Relaxed structures from a DFT study of interstitial W in MoO3 (Pnma)

They can include metastable forms and reference structures, such as a clean host or a free molecule. Learned potentials proposed many of the starting structures, and made any amorphous part.

A periodic cell (Mo32O96W, charge +4, net moment 2 μB), relaxed in HSE06 with forces of up to 0.42 eV/Å left:
129
Lattice="0 7.3568 -7.8071 0 -7.3568 -7.8071 -13.7642 0 0" pbc="T T T"
Mo -5.391 0.87 -13.97
O -3.755 0.926 -13.791
O -5.911 -0.926 -13.655
O -1.252 -0.923 -13.75
O -12.602 0.892 -13.636
O -7.682 0.954 -13.614
O -9.893 -0.859 -13.542
Mo -8.261 -0.94 -13.339
Mo -1.445 -0.93 -12.034
Mo -1.439 2.759 -12.034
O -3.073 2.759 -11.85
O -3.081 -0.918 -11.844
O -5.618 0.943 -11.777
O -5.602 -2.764 -11.744
O -0.929 -2.756 -11.701
O -12.905 -0.909 -11.668
O -0.91 0.923 -11.736
O -12.917 2.759 -11.709
O -10.745 -2.755 -11.558
O -8.064 -0.908 -11.621
O -10.78 0.951 -11.608
O -8.064 2.76 -11.594
Mo -12.384 -2.754 -11.381
Mo -12.408 0.926 -11.333
Mo -5.397 0.944 -10.066
Mo -5.397 4.574 -10.066
Mo -7.992 -4.598 -10.007
Mo -5.36 -2.697 -10.045
O -3.725 -2.739 -9.879
O -3.762 0.959 -9.902
O -3.762 4.559 -9.902
O -5.991 -4.598 -9.762
O -1.274 -4.597 -9.757
O -7.714 -2.772 -9.762
O -5.905 -0.902 -9.752
O -1.282 -0.897 -9.805
O -5.971 2.759 -9.758
O -1.252 2.76 -9.836
O -9.798 -4.597 -9.678
O -12.587 -2.761 -9.659
O -7.771 0.926 -9.721
O -9.937 2.759 -9.675
O -7.771 4.591 -9.72
O -9.905 -0.94 -9.593
O -12.551 0.948 -9.63
O -12.551 4.571 -9.63
Mo -8.307 2.759 -9.51
Mo -8.266 -0.897 -9.445
Mo -1.564 -4.598 -8.077
Mo -1.526 -0.832 -8.11
Mo -1.491 2.759 -8.132
Mo -1.526 6.35 -8.11
O -3.2 -4.598 -7.96
O -3.128 2.759 -7.969
O -5.606 -6.429 -7.872
O -5.605 -2.767 -7.872
O -3.162 -0.868 -7.943
O -5.628 0.938 -7.867
O -5.627 4.58 -7.867
O -3.162 6.386 -7.943
O -0.939 -6.458 -7.796
O -12.876 -4.597 -7.784
W -10.023 -4.598 -7.78
O -8.211 -4.598 -7.788
O -0.938 -2.737 -7.795
O -12.896 -0.884 -7.814
O -0.963 0.939 -7.795
O -12.89 2.759 -7.759
O -0.963 4.579 -7.794
O -12.896 6.402 -7.814
O -10.767 -6.224 -7.729
O -10.767 -2.97 -7.728
O -8.038 -0.967 -7.735
O -8.128 2.758 -7.747
O -8.038 6.487 -7.735
O -10.709 0.944 -7.621
O -10.708 4.574 -7.62
Mo -12.713 -6.473 -7.502
Mo -12.713 -2.722 -7.502
Mo -12.349 0.948 -7.456
Mo -12.349 4.571 -7.456
Mo -5.39 -2.709 -6.163
Mo -5.412 0.945 -6.161
Mo -5.412 4.573 -6.161
O -1.249 -4.598 -5.962
O -3.755 -2.764 -5.984
O -3.777 0.966 -5.982
O -3.777 4.552 -5.981
O -9.773 -4.598 -5.851
O -6.004 -4.598 -5.871
O -1.252 -0.915 -5.943
Mo -8.345 2.759 -5.882
O -1.271 2.759 -5.933
O -7.682 -2.793 -5.809
O -12.602 -2.73 -5.829
O -5.911 -0.913 -5.848
O -12.582 0.908 -5.753
O -7.777 0.891 -5.839
O -5.985 2.759 -5.849
O -12.582 4.61 -5.753
O -7.777 4.627 -5.84
O -9.892 -0.979 -5.734
O -9.969 2.759 -5.708
Mo -8.005 -4.598 -5.469
Mo -8.26 -0.898 -5.531
Mo -1.446 -0.908 -4.227
Mo -1.441 2.759 -4.229
O -5.618 -2.782 -3.97
O -3.081 -0.921 -4.037
O -3.074 2.759 -4.003
O -0.91 -2.761 -3.929
O -12.905 -0.929 -3.861
O -5.601 0.925 -3.937
O -0.929 0.918 -3.893
O -12.901 2.759 -3.87
O -8.027 2.76 -3.899
O -10.78 -2.789 -3.801
O -8.063 -0.933 -3.813
O -10.745 0.917 -3.749
Mo -12.384 0.916 -3.573
Mo -12.408 -2.764 -3.526
Mo -5.36 0.858 -2.238
O -3.724 0.9 -2.071
O -1.282 -0.942 -1.998
O -7.715 0.934 -1.956
O -5.905 -0.937 -1.945
O -12.588 0.923 -1.852
O -9.905 -0.9 -1.786
Mo -8.266 -0.942 -1.638

A periodic cell (Mo32O96W, charge +2), relaxed in HSE06 with forces of up to 0.20 eV/Å left:
129
Lattice="0 7.3568 -7.8071 0 -7.3568 -7.8071 -13.7642 0 0" pbc="T T T"
O -3.97 1.335 -13.944
O -1.168 -0.919 -13.742
O -7.623 0.918 -13.684
O -5.914 -1.024 -13.625
O -9.953 -0.869 -13.567
O -12.563 0.927 -13.607
Mo -5.579 0.784 -13.47
Mo -8.319 -0.958 -13.41
Mo -1.426 -0.906 -12.045
Mo -1.426 2.76 -12.024
O -3.077 -0.833 -11.94
O -5.614 -2.888 -11.752
O -3.053 2.729 -11.764
O -0.929 -2.754 -11.717
O -8.08 -0.951 -11.705
O -12.877 -0.92 -11.702
O -5.578 0.887 -11.698
O -0.894 0.923 -11.734
O -8.091 2.729 -11.7
O -12.878 2.758 -11.723
O -10.724 -2.763 -11.586
O -10.718 0.909 -11.59
Mo -12.362 -2.751 -11.401
Mo -12.356 0.921 -11.399
Mo -5.378 -2.726 -10.035
O -3.742 -2.609 -9.892
O -3.774 4.585 -9.864
O -1.204 -4.635 -9.796
O -7.696 -2.835 -9.763
O -5.956 -0.981 -9.751
O -1.27 -0.909 -9.835
O -7.788 0.876 -9.769
O -3.762 0.916 -9.789
O -5.956 2.727 -9.76
O -1.181 2.761 -9.845
Mo -5.408 4.533 -9.783
O -7.84 4.572 -9.759
O -12.573 -2.773 -9.689
O -9.904 -1 -9.669
O -12.557 0.923 -9.69
Mo -5.398 0.915 -9.72
O -9.973 2.714 -9.673
O -12.539 4.592 -9.691
O -9.971 -4.59 -9.611
O -5.612 -4.66 -9.522
Mo -8.336 -4.63 -9.493
Mo -8.27 -0.964 -9.473
Mo -8.34 2.723 -9.483
Mo -1.341 -4.585 -8.118
Mo -1.436 -0.885 -8.123
Mo -1.409 2.769 -8.144
Mo -1.418 6.427 -8.121
O -5.711 -6.472 -8.024
O -3.16 -4.625 -8.03
O -3.05 2.776 -7.976
O -3.068 -0.902 -7.888
O -5.646 0.895 -7.878
O -5.613 4.597 -7.885
O -3.053 6.439 -7.879
O -0.923 -6.422 -7.81
O -13.009 -4.59 -7.807
O -8.051 -4.646 -7.774
O -0.956 -2.774 -7.829
O -8.095 -0.962 -7.759
O -12.877 -0.925 -7.819
O -0.904 0.927 -7.822
O -8.145 2.731 -7.772
O -12.86 2.76 -7.801
O -0.89 4.602 -7.826
O -12.864 6.442 -7.816
O -8.073 6.464 -7.782
O -10.74 -6.393 -7.703
O -5.534 -3.046 -7.728
O -10.73 -2.795 -7.677
O -10.703 0.908 -7.698
O -10.698 4.595 -7.676
Mo -12.376 -6.45 -7.505
W -4.97 -4.869 -7.541
Mo -12.369 -2.741 -7.507
Mo -12.34 0.924 -7.505
Mo -12.338 4.592 -7.499
Mo -5.392 4.529 -6.08
Mo -5.406 0.964 -6.032
O -3.77 0.985 -5.97
O -6.009 2.769 -5.972
O -1.251 2.766 -5.958
O -3.757 4.5 -5.963
O -1.322 -4.592 -5.943
O -5.977 -4.511 -5.864
O -7.837 -2.738 -5.851
O -5.962 -0.878 -5.891
O -1.185 -0.925 -5.946
O -7.844 0.922 -5.887
O -7.835 4.589 -5.903
O -9.949 -4.647 -5.772
O -12.578 -2.763 -5.803
O -3.764 -2.675 -5.769
O -12.54 0.917 -5.798
O -12.552 4.606 -5.793
Mo -5.414 -2.607 -5.665
O -10.027 -0.898 -5.749
O -9.99 2.754 -5.715
Mo -8.318 -4.554 -5.599
Mo -8.391 -0.89 -5.589
Mo -8.352 2.748 -5.577
Mo -1.39 2.761 -4.254
Mo -1.392 -0.918 -4.239
O -3.031 -0.892 -4.06
O -5.686 0.989 -4.047
O -3.019 2.733 -3.964
O -5.699 -2.754 -3.904
O -0.904 -2.761 -3.919
O -12.863 -0.921 -3.893
O -8.15 -0.914 -3.882
O -0.877 0.924 -3.932
O -12.899 2.768 -3.909
O -8.088 2.765 -3.863
O -10.713 -2.777 -3.798
O -10.722 0.939 -3.764
Mo -12.351 -2.768 -3.593
Mo -12.363 0.921 -3.593
Mo -5.427 0.754 -2.312
O -3.79 0.682 -2.158
O -6.015 -0.975 -2.076
O -1.242 -0.912 -2.021
O -7.767 0.931 -2.023
O -12.583 0.943 -1.885
O -9.959 -0.904 -1.828
Mo -8.32 -0.941 -1.686

A periodic cell (Mo32O96W, charge +6), relaxed in DD-RSH-CAM with forces of up to 0.18 eV/Å left:
129
Lattice="0 7.3568 -7.8071 0 -7.3568 -7.8071 -13.7642 0 0" pbc="T T T"
Mo -5.488 0.875 -13.984
O -1.206 -0.889 -13.763
O -3.874 0.939 -13.801
O -6.012 -0.932 -13.663
O -12.583 0.866 -13.642
O -7.778 0.946 -13.631
O -9.894 -0.88 -13.53
Mo -8.283 -0.923 -13.308
Mo -1.386 -0.928 -12.057
Mo -1.377 2.759 -12.053
O -2.993 2.758 -11.885
O -2.999 -0.911 -11.842
O -5.685 0.943 -11.781
O -5.67 -2.772 -11.727
O -0.881 -2.753 -11.735
O -0.859 0.921 -11.728
O -12.915 2.759 -11.653
O -8.162 2.759 -11.655
O -10.786 -2.752 -11.577
O -12.912 -0.91 -11.645
O -8.102 -0.925 -11.624
O -10.829 0.945 -11.608
Mo -12.402 -2.756 -11.353
Mo -12.43 0.921 -11.282
Mo -5.456 0.939 -10.089
Mo -5.456 4.579 -10.089
Mo -8.067 -4.597 -9.952
Mo -5.435 -2.699 -10.045
O -3.82 -2.744 -9.882
O -3.841 0.944 -9.922
O -3.841 4.573 -9.923
O -5.997 -0.901 -9.763
O -1.232 -0.943 -9.77
O -6.027 2.759 -9.78
O -1.242 2.759 -9.821
O -9.916 -4.598 -9.654
O -6.093 -4.598 -9.749
O -1.198 -4.598 -9.743
O -7.81 -2.784 -9.722
O -7.799 0.956 -9.747
O -9.898 2.759 -9.688
O -7.799 4.562 -9.746
O -12.559 -2.759 -9.648
O -9.896 -0.897 -9.589
O -12.527 0.924 -9.59
O -12.528 4.593 -9.589
Mo -8.29 2.759 -9.495
Mo -8.279 -0.887 -9.409
Mo -1.474 -4.598 -8.078
Mo -1.486 -0.856 -8.098
Mo -1.478 2.759 -8.137
Mo -1.487 6.373 -8.097
O -3.089 -4.597 -7.96
O -3.103 -0.913 -7.955
O -3.095 2.759 -7.976
O -3.104 6.428 -7.955
O -5.688 -6.439 -7.871
O -5.687 -2.757 -7.871
O -5.666 0.938 -7.854
O -5.665 4.58 -7.854
O -0.758 -6.408 -7.797
O -12.415 -4.598 -7.755
W -10.222 -4.598 -7.831
O -8.401 -4.599 -7.817
O -0.757 -2.788 -7.796
O -12.777 -0.891 -7.786
O -0.934 0.917 -7.812
O -12.905 2.759 -7.766
O -0.933 4.6 -7.811
O -12.775 6.409 -7.785
O -10.72 -6.363 -7.729
O -10.719 -2.833 -7.729
O -8.076 -0.901 -7.724
O -8.137 2.758 -7.725
O -8.076 6.419 -7.724
O -10.704 1.029 -7.588
O -10.704 4.487 -7.589
Mo -12.564 -6.575 -7.486
Mo -12.563 -2.621 -7.486
Mo -12.328 1 -7.442
Mo -12.328 4.517 -7.442
Mo -5.488 -2.715 -6.177
Mo -5.449 0.938 -6.166
Mo -5.45 4.58 -6.166
O -1.151 -4.598 -5.961
O -3.874 -2.779 -5.992
O -1.206 -0.95 -5.955
O -3.835 0.933 -5.981
O -3.836 4.584 -5.98
O -9.873 -4.598 -5.92
O -6.13 -4.598 -5.901
O -6.012 -0.907 -5.856
Mo -8.308 2.759 -5.868
O -1.254 2.759 -5.947
O -7.777 -2.786 -5.824
O -12.583 -2.704 -5.835
O -12.578 0.916 -5.77
O -7.818 0.961 -5.792
O -6.012 2.759 -5.85
O -12.577 4.601 -5.77
O -7.818 4.556 -5.793
O -9.894 -0.961 -5.722
O -9.913 2.759 -5.684
Mo -8.125 -4.598 -5.509
Mo -8.283 -0.917 -5.501
Mo -1.393 2.759 -4.256
Mo -1.386 -0.911 -4.249
O -5.686 -2.782 -3.974
O -2.999 -0.927 -4.035
O -3.001 2.758 -3.994
O -0.859 -2.76 -3.921
O -5.669 0.933 -3.921
O -0.881 0.914 -3.927
O -12.905 2.759 -3.857
O -10.83 -2.784 -3.8
O -12.912 -0.93 -3.837
O -8.101 -0.915 -3.817
O -10.787 0.913 -3.771
O -8.107 2.759 -3.836
Mo -12.43 -2.76 -3.474
Mo -12.402 0.917 -3.545
Mo -5.435 0.86 -2.238
O -3.821 0.906 -2.073
O -5.996 -0.938 -1.956
O -1.232 -0.896 -1.962
O -7.809 0.944 -1.916
O -9.896 -0.941 -1.782
O -12.558 0.92 -1.841
Mo -8.279 -0.951 -1.602

A periodic cell (Mo32O96W, charge +5, net moment 1 μB), relaxed in DD-RSH-CAM with forces of up to 0.26 eV/Å left:
129
Lattice="0 7.3568 -7.8071 0 -7.3568 -7.8071 -13.7642 0 0" pbc="T T T"
O -4.004 1.419 -13.941
O -1.156 -0.92 -13.686
O -8.025 0.877 -13.695
O -5.622 -0.889 -13.571
O -12.605 0.912 -13.617
O -9.976 -1.088 -13.488
Mo -8.363 -0.93 -13.386
Mo -4.511 0.264 -12.801
Mo -1.386 2.753 -12.05
Mo -1.228 -0.93 -12.034
O -3.114 -0.539 -12.032
O -5.659 -2.83 -11.771
O -1.04 -2.709 -11.747
O -13.006 -0.936 -11.705
O -8.046 -0.933 -11.702
O -0.845 0.902 -11.74
O -2.991 2.609 -11.741
O -8.05 2.74 -11.702
O -12.888 2.76 -11.718
O -10.758 0.887 -11.635
O -5.498 1.006 -11.632
O -10.758 -2.804 -11.536
Mo -12.375 -2.806 -11.411
Mo -12.368 0.956 -11.4
Mo -5.383 -2.675 -10.059
O -3.768 -2.485 -10
O -1.366 -0.916 -9.86
O -1.178 2.755 -9.855
O -1.204 -4.6 -9.817
O -7.708 -2.808 -9.805
O -5.957 -0.915 -9.772
O -7.713 0.914 -9.751
O -7.743 4.597 -9.756
O -3.814 4.626 -9.781
O -9.968 -4.625 -9.673
O -12.637 -2.774 -9.732
O -9.881 -0.943 -9.674
O -12.543 0.911 -9.713
O -9.928 2.735 -9.666
O -5.9 2.756 -9.658
O -12.583 4.595 -9.696
O -5.496 -4.613 -9.627
O -3.85 0.874 -9.648
Mo -5.424 4.578 -9.636
Mo -8.352 -4.611 -9.523
Mo -8.267 -0.955 -9.491
Mo -5.467 0.934 -9.523
Mo -8.313 2.758 -9.495
Mo -1.324 -4.6 -8.163
Mo -1.425 -0.897 -8.15
Mo -1.395 2.756 -8.178
Mo -1.364 6.41 -8.207
O -5.551 -6.292 -8.054
O -3.149 -4.614 -8.085
O -5.575 -3 -7.983
O -3.019 2.782 -7.982
O -0.937 -6.405 -7.864
O -0.955 -2.81 -7.857
O -0.923 0.911 -7.857
O -0.893 4.603 -7.853
O -13.022 -4.601 -7.811
O -8.116 -4.597 -7.833
O -8.064 -0.96 -7.791
O -3.022 -0.953 -7.822
O -12.939 -0.934 -7.83
O -5.688 0.871 -7.755
O -12.911 2.751 -7.785
O -8.094 2.767 -7.797
O -5.601 4.638 -7.801
O -12.959 6.444 -7.806
O -8.051 6.441 -7.771
O -2.954 6.459 -7.785
O -10.781 -6.422 -7.671
O -10.793 -2.776 -7.738
O -10.768 0.903 -7.665
O -10.784 4.604 -7.698
W -4.956 -4.682 -7.587
Mo -12.397 -6.448 -7.497
Mo -12.4 -2.741 -7.498
Mo -12.385 0.909 -7.486
Mo -12.396 4.579 -7.488
O -6.125 -4.559 -6.093
O -4.109 -3.248 -6.051
O -1.145 -0.956 -5.976
O -1.278 2.756 -5.96
Mo -5.402 4.505 -6
O -1.335 -4.625 -5.947
O -7.773 0.928 -5.881
Mo -5.39 0.925 -5.911
O -3.776 0.968 -5.916
O -5.91 2.735 -5.919
O -3.782 4.486 -5.872
O -7.649 4.618 -5.88
O -9.907 -4.459 -5.759
O -12.558 -2.765 -5.808
O -7.641 -2.728 -5.841
O -9.948 -0.939 -5.757
O -5.857 -0.933 -5.815
O -12.597 0.902 -5.798
O -12.588 4.608 -5.785
O -9.902 2.832 -5.738
Mo -8.303 -4.682 -5.591
Mo -8.335 -0.876 -5.593
Mo -8.286 2.784 -5.597
Mo -5.647 -2.72 -5.543
Mo -1.425 -0.976 -4.308
Mo -1.398 2.683 -4.283
O -3.057 -1.07 -4.217
O -0.91 -2.786 -3.953
O -0.95 0.881 -3.964
O -5.688 0.974 -3.984
O -3.004 2.72 -3.963
O -12.916 -0.932 -3.892
O -8.097 -0.907 -3.905
O -12.975 2.756 -3.91
O -8.045 2.767 -3.902
O -5.641 -2.826 -3.843
O -10.783 0.921 -3.793
O -10.742 -2.733 -3.745
Mo -12.359 -2.751 -3.575
Mo -12.397 0.888 -3.597
Mo -5.367 0.796 -2.26
O -3.754 0.629 -2.223
O -1.341 -0.938 -2.083
O -5.96 -0.947 -1.988
O -7.703 0.949 -1.996
O -12.598 0.925 -1.904
O -9.886 -0.877 -1.825
Mo -8.271 -0.902 -1.658

A periodic cell (Mo32O96W, charge +3, net moment 1 μB), relaxed in DD-RSH-CAM with forces of up to 0.25 eV/Å left:
129
Lattice="0 7.3568 -7.8071 0 -7.3568 -7.8071 -13.7642 0 0" pbc="T T T"
Mo -5.487 0.94 -14
O -3.867 0.851 -13.786
O -6.031 -0.919 -13.677
O -1.514 -1.227 -13.553
O -9.886 -0.924 -13.562
O -7.751 0.941 -13.639
O -12.424 0.973 -13.546
Mo -8.266 -0.877 -13.34
Mo -1.486 2.699 -11.863
O -5.628 -2.739 -11.776
O -0.899 0.846 -11.824
O -5.625 0.937 -11.778
O -3.098 2.719 -11.825
O -12.832 -0.937 -11.712
O -8.083 -0.91 -11.655
O -12.869 2.742 -11.679
O -8.033 2.791 -11.651
O -10.704 -2.775 -11.607
O -0.885 -2.79 -11.574
O -10.679 0.909 -11.558
O -3.065 -0.859 -11.549
Mo -1.442 -0.894 -11.518
Mo -12.297 0.91 -11.496
Mo -12.317 -2.773 -11.413
Mo -5.535 4.614 -10.163
Mo -5.46 -2.746 -10.079
Mo -5.495 0.947 -10.086
O -3.841 -2.779 -9.858
O -1.244 2.741 -9.86
O -3.919 4.571 -9.895
O -1.291 -4.905 -9.77
O -5.955 -4.598 -9.782
O -5.956 -0.898 -9.778
O -1.129 -0.875 -9.785
O -12.575 0.9 -9.755
O -3.883 1.047 -9.795
O -6.031 2.792 -9.79
O -12.572 4.672 -9.757
O -9.844 -4.595 -9.67
O -12.51 -2.79 -9.719
O -7.708 -2.748 -9.745
O -7.73 0.933 -9.745
O -9.855 2.782 -9.686
O -7.723 4.628 -9.73
O -9.853 -0.938 -9.632
Mo -8.23 -4.584 -9.431
Mo -8.232 -0.916 -9.429
Mo -8.241 2.775 -9.433
Mo -1.171 2.742 -8.155
O -2.993 6.362 -7.987
O -5.645 -6.446 -7.882
O -0.943 -2.779 -7.899
O -5.665 -2.742 -7.9
O -3.097 -0.911 -7.93
Mo -1.484 -0.899 -7.898
O -5.7 0.967 -7.862
O -0.953 0.989 -7.852
O -12.964 2.81 -7.877
O -0.954 -6.452 -7.84
O -12.851 -4.64 -7.822
O -3.114 -4.515 -7.822
O -12.825 -0.948 -7.81
Mo -12.222 0.908 -7.845
O -10.615 0.957 -7.833
O -5.655 4.612 -7.811
O -0.757 4.65 -7.839
O -12.56 6.55 -7.767
O -8.075 -4.586 -7.738
Mo -1.499 -4.496 -7.692
O -10.689 -2.769 -7.677
O -8.046 -0.9 -7.74
O -8.086 2.781 -7.736
O -2.745 3.353 -7.714
O -10.724 4.471 -7.712
O -8.058 6.459 -7.738
O -10.564 -6.258 -7.646
Mo -12.308 -2.747 -7.536
Mo -12.324 4.707 -7.516
Mo -12.169 -6.374 -7.433
Mo -2.328 5.255 -6.997
Mo -5.476 -2.75 -6.214
Mo -5.467 0.92 -6.188
Mo -5.607 4.614 -6.148
O -1.233 -4.626 -5.958
O -3.852 -2.765 -6.013
O -1.178 -0.88 -5.979
O -3.837 0.978 -6.04
O -5.965 -4.591 -5.9
O -7.727 -2.738 -5.856
O -5.954 -0.899 -5.891
O -12.454 0.957 -5.891
O -5.958 2.812 -5.859
O -1.115 2.809 -5.851
O -3.844 4.764 -5.928
O -12.56 -2.806 -5.841
O -9.869 -0.895 -5.757
O -7.728 0.941 -5.836
O -12.543 4.6 -5.825
O -7.684 4.612 -5.848
O -9.879 -4.556 -5.683
O -9.89 2.759 -5.712
Mo -8.255 -4.565 -5.527
Mo -8.25 -0.91 -5.54
Mo -8.268 2.75 -5.536
Mo -1.503 -1.053 -4.264
O -3.122 -1.027 -4.191
Mo -12.278 0.901 -4.166
Mo -1.408 2.841 -4.175
O -3.035 2.848 -4.068
O -0.942 -2.776 -4.047
O -5.671 -2.745 -4.039
O -12.864 -0.905 -4
O -5.617 0.941 -3.983
O -10.687 0.899 -3.872
O -12.858 2.705 -3.876
O -8.05 2.783 -3.855
O -10.732 -2.743 -3.802
O -8.075 -0.909 -3.849
O -0.956 0.898 -3.844
Mo -12.348 -2.759 -3.643
Mo -5.446 0.932 -2.294
O -1.286 -0.909 -2.247
O -3.813 0.905 -2.082
O -5.972 -0.906 -1.992
O -12.746 0.793 -1.972
O -7.708 0.935 -1.947
O -9.872 -0.871 -1.814
W -0.724 0.697 -1.796
Mo -8.251 -0.885 -1.622

A periodic cell (Mo32O96W, charge +2, net moment 2 μB), relaxed in DD-RSH-CAM with forces of up to 0.31 eV/Å left:
129
Lattice="0 7.3568 -7.8071 0 -7.3568 -7.8071 -13.7642 0 0" pbc="T T T"
Mo -5.431 0.998 -13.967
O -1.256 -0.908 -13.751
O -7.7 0.884 -13.673
O -3.819 0.937 -13.743
O -9.587 -1.433 -13.647
O -5.975 -0.902 -13.636
O -12.637 0.915 -13.607
Mo -7.903 -0.87 -13.042
Mo -1.43 -0.914 -12.056
Mo -1.419 2.757 -12.058
O -0.909 -2.759 -11.778
O -3.049 -0.918 -11.835
O -3.039 2.766 -11.846
O -5.683 -2.733 -11.731
O -12.952 -0.941 -11.706
O -10.8 0.818 -11.663
O -5.685 0.903 -11.721
O -0.912 0.915 -11.727
O -12.915 2.746 -11.692
O -8.062 2.593 -11.631
O -10.828 -2.748 -11.53
O -8.095 -0.732 -11.396
Mo -12.415 0.901 -11.403
Mo -12.45 -2.757 -11.329
Mo -5.437 4.603 -10.083
Mo -5.475 -2.742 -10.028
Mo -5.462 0.934 -10.026
O -7.791 4.603 -9.997
O -3.859 -2.75 -9.86
O -3.844 0.929 -9.86
Mo -8.295 2.754 -9.88
O -3.825 4.601 -9.866
O -1.245 -4.561 -9.84
O -1.248 -0.958 -9.84
O -9.916 2.703 -9.801
O -1.274 2.758 -9.829
O -5.991 -4.589 -9.732
O -7.777 -2.745 -9.677
O -5.993 -0.906 -9.704
O -12.545 0.887 -9.709
O -5.971 2.779 -9.749
O -12.655 4.597 -9.709
O -9.857 -4.62 -9.6
O -12.635 -2.761 -9.649
O -9.884 -0.882 -9.498
O -7.746 0.956 -9.49
Mo -8.248 -4.588 -9.38
Mo -8.269 -0.895 -9.342
Mo -1.446 -4.571 -8.151
Mo -1.443 -0.948 -8.152
Mo -1.454 2.691 -8.146
Mo -1.458 6.503 -8.145
O -3.068 -4.556 -7.955
O -3.065 -0.957 -7.952
O -10.764 4.623 -7.964
O -8.238 6.008 -7.978
O -0.972 -6.404 -7.851
O -0.967 0.884 -7.85
O -3.072 2.756 -7.92
O -3.077 6.437 -7.917
O -5.606 -6.427 -7.849
O -12.911 -4.599 -7.793
O -5.685 -2.752 -7.824
O -0.905 -2.76 -7.801
O -12.903 -0.925 -7.792
O -5.611 0.933 -7.801
O -12.992 2.692 -7.837
O -8.25 3.26 -7.839
O -5.604 4.605 -7.83
O -0.9 4.596 -7.816
O -12.998 6.506 -7.842
O -8.088 -4.559 -7.658
O -10.786 -2.78 -7.68
O -10.778 -6.52 -7.638
O -8.045 -1.003 -7.623
O -10.776 0.998 -7.611
Mo -12.406 -6.435 -7.485
Mo -12.409 -2.764 -7.466
Mo -12.407 0.913 -7.484
Mo -12.709 4.6 -7.53
W -9.202 4.71 -7.215
Mo -5.416 4.59 -6.151
Mo -5.428 -2.752 -6.135
Mo -5.396 0.855 -6.118
O -3.809 -2.747 -6.003
O -1.246 -4.605 -5.939
O -1.24 -0.914 -5.938
O -3.782 0.902 -5.944
O -7.839 0.961 -5.865
O -1.253 2.744 -5.942
O -12.513 4.604 -5.881
O -3.804 4.564 -5.923
O -5.931 -4.582 -5.839
O -12.587 -2.763 -5.773
O -5.948 -0.914 -5.829
O -12.653 0.919 -5.801
O -6.036 2.739 -5.829
O -9.633 3.2 -5.793
O -7.572 4.595 -5.779
O -9.984 -4.633 -5.706
Mo -8.369 -4.623 -5.706
O -7.814 -2.793 -5.683
O -10.001 -0.982 -5.706
Mo -8.386 -0.995 -5.729
Mo -8.04 2.666 -5.399
Mo -1.414 -0.921 -4.25
Mo -1.424 2.753 -4.247
O -5.598 -2.757 -3.97
O -3.035 -0.922 -4.039
O -3.044 2.75 -4.024
O -0.908 -2.76 -3.941
O -12.909 -0.913 -3.886
O -8.007 -0.798 -3.883
O -5.677 0.948 -3.94
O -0.904 0.922 -3.918
O -10.8 1.021 -3.889
O -12.946 2.783 -3.905
O -10.797 -2.775 -3.751
O -8.032 2.666 -3.725
Mo -12.425 -2.763 -3.591
Mo -12.413 0.937 -3.607
Mo -5.452 0.925 -2.238
Mo -8.287 -0.878 -2.143
O -9.909 -0.828 -2.089
O -3.835 0.928 -2.076
O -5.963 -0.918 -1.965
O -1.277 -0.921 -2.021
O -12.534 0.954 -1.913
O -7.736 0.916 -1.793
